Calculated properties

When rhombohedral ordered Ga₀.₂₅Al₀.₇₅N [R3m] is calculated with HSE06, the theoretical smallest valence-to-conduction band gap at the same k-point is 4.479 eV. In experiments on Ga0.25Al0.75N (alloy, wurtzite, P63mc), the band gap is 5.25 eV (film, 300 K, deep-UV photoluminescence). When MgLi2SiTe4 [I-42m] (+1% uniaxial strain along [100]) is calculated with r²SCAN+SOC, the theoretical smallest valence-to-conduction band gap at the same k-point is 1.757 eV. When Na3H2At [I4/mmm] is calculated with HSE06, the theoretical smallest valence-to-conduction band gap at the same k-point is 4.499 eV. We ran HSE06 on rhombohedral ordered MgS₀.₅Te₀.₅ [R3m] ((0001) in-plane biaxial strain of +4.5%) and found that its theoretical smallest valence-to-conduction band gap at the same k-point is 2.477 eV. We ran r²SCAN+D3(BJ)-ATM on tetragonal ordered CuIn₀.₅Al₀.₅S₂ [I4̄2m] (-3% [001] uniaxial strain) and found that its theoretical smallest valence-to-conduction band gap at the same k-point is 0.902 eV. We ran rev-vdW-DF2 on HfTiO4 [I41md] and found that its theoretical smallest valence-to-conduction band gap at the same k-point is 2.471 eV. We ran PBEsol on trigonal ZnCd₂Te₃ [P3m1] and found that its theoretical smallest valence-to-conduction band gap at the same k-point is 0.651 eV. We ran GW (G0W0 from r²SCAN) on orthorhombic PbTiO₃ [Imma] and found that its theoretical smallest valence-to-conduction band gap at the same k-point is 2.477 eV. We ran HSE12+SOC on orthorhombic CaInBr₃ [Cmcm] and found that its theoretical smallest valence-to-conduction band gap at the same k-point is 4.346 eV. We ran LMBJ on rhombohedral CaY₂SnO₆ [R3] ((101̄0) in-plane biaxial strain of +3%) and found that its theoretical smallest valence-to-conduction band gap at the same k-point is 5.651 eV. We ran HSEsol on trigonal Zn₃S₂Te [P3m1] and found that its theoretical smallest valence-to-conduction band gap at the same k-point is 1.145 eV. When tetragonal AgPF₄ [P4/mmm] is calculated with HSE06, the theoretical smallest valence-to-conduction band gap at the same k-point is 3.192 eV. When BeZn5S4Se2 [P3m1] is calculated with HSE06, the theoretical smallest valence-to-conduction band gap at the same k-point is 2.978 eV and the reciprocal of the direction-averaged inverse hole effective mass is 0.453 m₀. When chalcopyrite CuBS₂ (+3% [001] uniaxial strain) is calculated with DD-RSH-CAM, the theoretical smallest valence-to-conduction band gap at the same k-point is 3.312 eV. Experiment gives unstrained CuBS2 (I-42d) a band gap of 3.61 eV (powder, UV-Vis diffuse reflectance). When rhombohedral ordered Cd₀.₂₅Hg₀.₂₅Zn₀.₅S [R3m] is calculated with PBEsol, the theoretical smallest valence-to-conduction band gap at the same k-point is 0.600 eV. We ran RS-DDH on trigonal ordered ScIn₀.₅Ga₀.₅O₃ [P3̄m1] (-3% [0001] uniaxial strain) and found that its theoretical smallest valence-to-conduction band gap at the same k-point is 4.111 eV.